Simulation summary

tetragonal V5B2Si (I4/mcm) by DFT-r2SCAN -> cell length a 5.758 Å, lattice constant c 10.71 Å; vs observed: a = 5.81, c = 10.79 Å (T2, X-ray powder diffraction)
trigonal Pd2As (P31m) by DFT-r2SCAN -> cell length a 6.683 Å, lattice constant c 3.646 Å
Ta3WSi2 (C2), As substituting for Si (next to 2 Si and 8 Ta), 25% As by DFT-PBE -> cell length a 7.992 Å, lattice constant b 6.113 Å, lattice constant c 7.998 Å, mean distance between the dopant and its 10 nearest neighbours 2.650 Å, relative change in volume per atom 1.132 %
orthorhombic TaWCN (Pmm2) by DFT-PBEsol -> cell length a 2.850 Å, lattice constant b 2.919 Å, lattice constant c 10.09 Å
Ga2PBi (R3m) by DFT-PBE -> cell length a 4.209 Å, lattice constant c 20.99 Å, mass per unit volume 5.869 g cm⁻³, mean nearest-neighbour distance 2.491 Å, shortest interatomic contact 2.378 Å
hexagonal NbWS4 (P-6m2) by PBE+D3(BJ) -> cell length a 3.223 Å, lattice constant c 11.99 Å
orthorhombic Ga3AsSb2 (Cmc2_1) by DFT-PBEsol -> cell length a 4.209 Å, lattice constant b 21.79 Å, lattice constant c 6.924 Å, mass per unit volume 5.519 g cm⁻³, mean nearest-neighbour distance 2.519 Å, average bond length from Sb to its 4 closest atoms 2.634 Å
tetragonal Ta2Se (P4/nmm) by DFT-PBE -> cell length a 3.390 Å, lattice constant c 10.61 Å, mass per unit volume 12.01 g cm⁻³, mean nearest-neighbour distance 2.749 Å, shortest interatomic contact 2.702 Å; vs observed: a = 3.375, c = 9.832 Å (diffraction)
hexagonal Hf3Nb2Al3 (P6_3/mcm), Mo substitutional on Nb, 1 in 8 by DFT-PBEsol -> cell length a 8.000 Å, lattice constant c 5.273 Å, mean distance between the dopant and its 8 nearest neighbours 2.700 Å, relative change in volume per atom -0.579 %
tetragonal tungsten trisulfide (P4/ncc) by PBE+D3(BJ) -> cell length a 5.819 Å, lattice constant c 11.05 Å, mass per unit volume 4.969 g cm⁻³, mean nearest-neighbour distance 2.200 Å, average layer spacing d_avg 5.527 Å
monoclinic ordered Hf0.5Ti0.5O2 (Cm), N substitutional on O (next to 1 Hf and 2 Ti), 4.17% N by DFT-PBE -> cell length a 12.93 Å, lattice constant b 3.905 Å, lattice constant c 6.830 Å, mean distance between the dopant and its 3 nearest neighbours 2.120 Å, relative change in volume per atom 0.724 %
monoclinic ordered AlP0.4As0.6 (Cm), Sn substitutional on As (site 3 of 3), 1 in 9 by DFT-PBE -> cell length a 6.923 Å, lattice constant b 3.998 Å, lattice constant c 16.66 Å, mean distance between the dopant and its 4 nearest neighbours 2.621 Å, relative change in volume per atom 1.901 %
rhombohedral PtNiCuAl3 (R3m), Sn substitutional on Al (next to 3 Al, 3 Cu, 3 Ni and 1 Pt), 1 in 12 by DFT-r2SCAN -> cell length a 4.058 Å, lattice constant c 20.28 Å, mean distance between the dopant and its 10 nearest neighbours 2.760 Å, relative change in volume per atom 1.838 %
orthorhombic Pd4Co2Si3 (Amm2) by DFT-PBEsol -> cell length a 3.582 Å, lattice constant b 10.32 Å, lattice constant c 6.242 Å, mass per unit volume 9.037 g cm⁻³, mean nearest-neighbour distance 2.338 Å, shortest interatomic contact 2.261 Å
monoclinic In2Ga3P2As3 (Cm) by DFT-PBEsol -> cell length a 13.44 Å, lattice constant b 4.057 Å, lattice constant c 9.950 Å
hexagonal CoPd (P-6m2) by DFT-PBEsol -> cell length a 2.652 Å, lattice constant c 4.186 Å, mass per unit volume 10.77 g cm⁻³, mean nearest-neighbour distance 2.593 Å, shortest interatomic contact 2.593 Å